{"formula": "Cd3ZnO4", "sg": "Pmn21", "xc": "HSE06", "calculated E_g [eV]": 0.8, "measured": "Cd3ZnO4 (alloy, Fm-3m): optical gap = 2.8 eV"}
{"formula": "Cs₂NaSbBr₆", "sg": "Fm3̄m, no. 225", "xc": "r2SCAN+rVV10", "theoretical density [g/cm³]": 4.16, "signed distance to the hull of all other phases (positive above) [meV atom⁻¹]": 14, "E_coh [eV/atom]": 2.92}